Calculated properties

Crystal	Space group	Case	Functional	Remark	Result	experiment
In2BaH2	P-3m1	-	r2SCAN	-	formation energy from the elements -0.49 eV atom⁻¹	-
PtBaH3	I4/mcm	-	PBEsol	-	density 8.70 g/cm3; N(EF) 0.13 per eV per atom	-
YSiB	P-6m2	-	r2SCAN, Reuss's bound at 300 K	-	r2SCAN Reuss-averaged bulk modulus at room temperature 126 GPa	-
K5Br7	C2/m	-	r2SCAN+rVV10	-	atomic volume 36.0 Å^3/atom	-
BeCN2	I-4m2	-	HSE06	-	static k value 6.4	-
TiGeSb	P4/nmm	-	PBEsol	-	electrical resistivity at 300 K 21.2 uOhm cm	-
SrBaNI	P2/m	-	r2SCAN+rVV10	-	formation energy from the elements -1.30 eV atom⁻¹	-
Sr3Ra	Pm-3m	-	PBEsol	-	ω_log 4.6 meV; electron–phonon coupling constant times mean square phonon energy 6 meV²	-
Ta4Sc2O2Se11	C2/m	-	r2SCAN+rVV10	-	formation energy from the elements -1.42 eV atom⁻¹	-
Sn4Pd8MnLu3	Pm-3m	-	r2SCAN	-	atomic volume 18.0 Å^3/atom	-
NaCl-type TlBr	-	-	r2SCAN+rVV10	-	static k value 15.3	TlBr (Pm-3m): static permittivity 30 (298 K, dielectric measurement)
AlSrSiH	P3m1	-	r2SCAN, of the electrons alone, at long wavelengths	-	refractive index 3.358; birefringence 0.357	-
Ag5KSe	P4/nmm	-	r2SCAN+rVV10	-	net transport spin polarization along the majority-spin direction 0.0 %; r.m.s. velocity on the Fermi surface 9.29 10⁵ m/s; lowest intraband plasma frequency over all polarization directions 0.71 eV; resistivity scaling figure of merit ρ0 × λ 37.5 10⁻¹⁶ Ω m²; product of bulk resistivity and mean free path along the most favourable axis 25.9 10⁻¹⁶ Ω m²; ρλ along the worst axis 382.7 10⁻¹⁶ Ω m²	-
Cs4TeO5	I4	-	HSE06	-	formation energy from the elements -1.36 eV atom⁻¹	-
ZrLi2K2Se4	C222	-	r2SCAN	-	magnetic moment per atom 0.00 μ_B/atom	-
SbBO3	P2_1/c	-	r2SCAN	-	density 4.26 g/cm3; cohesive energy (E_coh) 5.39 eV atom⁻¹	-
CuTi2	I4/mmm	-	r2SCAN	-	electrical resistivity at 300 K 26.9 uOhm cm	-
Co2NiSrO6	C2/m	-	r2SCAN+U	-	wavenumber of the most intense Raman band in the region above 50 cm⁻¹ 603 cm-1; scattering efficiency S of the strongest band at Raman shifts above 50 cm⁻¹ 10258.6 10⁻⁹ per cm and steradian; differential Raman cross-section per unit volume summed over all non-LO lines above 50 cm⁻¹ 15951.3 10⁻⁹ per cm and steradian; integrated intensity of the strongest Raman peak relative to the total above 50 cm⁻¹ (LO modes excluded) 64 %; highest zone-centre vibrational wavenumber excluding the longitudinal-optical (LO) shift 658 cm-1	-
KIr2As2	I4/mmm	-	r2SCAN	-	density 8.79 g/cm3; E_compound − E_competing phases -91 meV atom⁻¹; cohesive energy (E_coh) 4.71 eV atom⁻¹; N(EF) 0.25 per eV per atom	-
AlInTeO6	P312	-	r2SCAN	-	CBM effective mass 0.30 m₀	-
Na2LiNb3O9	P3c1	-	r2SCAN	-	piezoelectric d coefficient for hydrostatic loading 13.1 pC/N; minimum principal converse piezoelectric coefficient d with the field along the polar axis -0.2 pC/N; maximum shear piezoelectric coefficient 164.1 pC/N; max. thickness-shear k² 66.5 %	-
Au2K3C6	P-3m1	-	r2SCAN+rVV10	-	density 4.42 g/cm3; cohesive energy (E_coh) 5.24 eV atom⁻¹; N(EF) 0.26 per eV per atom	-
BiTlP2S6	P2_1	-	r2SCAN+rVV10	-	theoretical band-gap energy 2.05 eV	optical gap 1.81 eV (at 298 K, by diffuse reflectance)
BeO	Pbam	temperature: 300, bands: hse06, carriers: holes, doping: 19	perturbation theory (r2SCAN)	-	high-frequency dielectric constant used as input to AMSET 2.9	-
Tl2(C3H6)(B12H12)	R3	-	r2SCAN+rVV10	-	magnetic moment per atom 0.00 μ_B/atom	-
LaO3Cl	Pcca	-	r2SCAN	-	ε∞ 3.59	-
MgFrF3	Pm-3m	-	HSE06	without LO-TO splitting	highest phonon wavenumber at q = 0 (without LO–TO splitting) 285 cm-1	-
AlKF4	Cm	-	r2SCAN	-	magnetic moment per atom 0.00 μ_B/atom	-
Li4AgI	R-3m	-	r2SCAN+rVV10	-	minimum principal-axis plasma energy ħω_p,min 0.70 eV; solar absorption efficiency of a flat surface 37 %; −ε′/ε″ (1550 nm) 1.43; R at 1550 nm 75 %; polarization-dependent reflectance difference (1550 nm) 45 points	-
TiCa2O4	P2_1/c	-	r2SCAN	-	ε∞ 4.57; lowest optical phonon frequency at Γ 72 cm-1; maximum phonon frequency ω_max at Γ (with NAC) 827 cm-1; average polar-mode frequency ⟨ω⟩ 142 cm-1	-
NiLiSb	F-43m	-	r2SCAN	-	electrical resistivity due to phonon scattering at room temperature in the direction of highest conductivity, calculated with r²SCAN 8.71 uOhm cm; resistivity anisotropy ρ_max/ρ_min (r2SCAN) 1; phonon contribution to the resistivity at 77 K (Ziman formula, r2SCAN meta-GGA) 1.37 uOhm cm; r2SCAN relative temperature coefficient of the electron-phonon resistivity, d(ln ρ)/dT, at room temperature 0.368 % per K; τ_Drude (300 K, r2SCAN) 12.2 fs; ħω_p (r²SCAN) 6.80 eV	-
Sn2Sb12P7	P-3	-	r2SCAN	-	formation energy from the elements 0.16 eV atom⁻¹	-